Sr$_{11}$Pb$_4$Ti$_{10}$O$_{35}$ (I4, no. 79) by r²SCAN -> density 6.02 g/cm³, energy above competing phases 48 meV/atom, cohesive energy 6.05 eV/atom
HgZn$_2$Be$_2$S$_5$ (C2, no. 5) by r2SCAN+rVV10 -> density 4.67 g/cm³, energy above competing phases 30 meV/atom, cohesive energy 3.62 eV/atom
Sr$_2$BiTaO$_6$ (P2$_1$/c, no. 14) by HSE -> calculated least direct gap 3.61 eV, calculated band gap with spin-orbit coupling 2.84 eV, density 7.50 g/cm³, energy above competing phases 40 meV/atom
Cs2Au3Sb3 (C2) by r2SCAN+rVV10 -> bulk modulus 22 GPa
Tb3InSe6 (Pnnm) by r²SCAN -> formation energy -1.81 eV/atom
AgMg$_6$GaSe$_8$ (F$\bar{4}$3m, no. 216) by HSE -> calculated band gap with spin-orbit coupling 1.13 eV
Lu$_4$BiTa$_{11}$O$_{36}$ (P$\bar{1}$, no. 2) by r2SCANh -> formation energy -3.14 eV/atom
LiMnPO4 (Cmcm) by r²SCAN -> volume 10.4 Å³/atom [expt.: LiMnPO4 (Pnma): volume = 10.81 Å³/atom (diffraction)]
ZnSeO4 (Pnma) by r2SCAN+rVV10 -> shear modulus 36 GPa, Young's modulus 93 GPa
PtAlSi (Cmce, no. 64) by r²SCAN -> calculated band gap 0.00 eV
PtSO$_4$ (C2/c, no. 15) by r²SCAN -> shear modulus 12 GPa, Young's modulus 32 GPa
HgScInSnS$_6$ (I4$_1$md, no. 109) by r2SCAN+rVV10 -> shear modulus 21 GPa, Young's modulus 57 GPa
Cs3SbS4 (Pnma) by r2SCAN+rVV10 -> volume 35.8 Å³/atom [expt.: volume = 36.21 Å³/atom (298 K, diffraction)]
Ac$_3$MnSi$_5$ (P$\bar{6}$2m, no. 189) by r²SCAN -> volume 23.8 Å³/atom
Ra5Ag10HfGe4S20 (I222) by r²SCAN -> density 5.47 g/cm³, energy above competing phases 13 meV/atom, cohesive energy 3.90 eV/atom
YRu$_2$Zn$_{20}$ (Fd$\bar{3}$m, no. 227) by r²SCAN -> volume 15.1 Å³/atom
Y$_3$ScS$_6$ (Ia$\bar{3}$, no. 206) by HSE -> calculated band gap 3.04 eV
ScTaN$_2$ (P6$_3$/mmc, no. 194) by r²SCAN -> formation energy -1.87 eV/atom
Ir$_2$(SO$_4$)$_3$ (R$\bar{3}$, no. 148) by HSE -> magnetic moment 0.00 μB/atom
LaYI2Cl4 (R32) by an estimate of Ce³⁺'s light (r2SCAN+U ΔSCF and a learned potential's force constants) -> estimated Stokes shift of Ce³⁺ 0.11 eV, estimated width of each of Ce³⁺'s two emission bands at 300 K 125 meV
(001)-oriented Pb$_2$InTe$_2$Br surface (Immm, no. 71) by r2SCAN+rVV10 -> ionization potential 4.51 eV
HgW$_2$Se$_2$S$_2$ (P$\bar{3}$m1, no. 164) by HSE -> calculated least direct gap 0.37 eV, calculated band gap with spin-orbit coupling 0.34 eV
Y$_{10}$Ge$_5$Sb (Amm2, no. 38) by r²SCAN -> magnetic moment 0.00 μB/atom
HgZn2BeO4 (Pmn21) by a learned potential, on a structure that the potential relaxed and DFT didn't -> volume by a learned potential, on a structure that it relaxed and DFT didn't 11.25 Å³ per atom, formation energy by a learned potential, on a structure that it relaxed and DFT didn't -1.726 eV per atom, energy above rivals by a learned potential, on a structure that it relaxed and DFT didn't 75 meV per atom
NbMnCo$_2$ (Imm2, no. 44) by r²SCAN -> volume 13.3 Å³/atom
Cu$_5$Nb$_4$O$_{12}$ (C2/m, no. 12), neutral V$_{\mathrm{O}}$ by r²SCAN -> change of the net moment by a vacancy -2 μB
barium tetragermanate-type BaSi$_4$O$_9$ (P321, no. 150) by r²SCAN -> formation energy -3.08 eV/atom
MgCdSi$_2$P$_4$ (Pc, no. 7) by r2SCAN+rVV10 -> magnetic moment 0.00 μB/atom
(01$\bar{1}$8)-oriented TiV$_2$C$_2$ surface (R$\bar{3}$m, no. 166) by DFT-LDA -> surface energy 2.74 J/m2
SrRuH8 (I-4m2) by r²SCAN -> density 3.55 g/cm³, cohesive energy 2.97 eV/atom
Fe$_5$Co$_4$ (I4/mmm, no. 139) by r²SCAN -> largest atomic moment 3.09 μB, magnetisation 2.48 T, size of the spin polarisation at Fermi level 20 %, lead of parallel spins over the best other order 101 meV per magnetic atom
(110)-oriented cubic pyrochlore Ca$_2$Ta$_2$O$_7$ surface by r2SCAN+rVV10 -> ionization potential 5.03 eV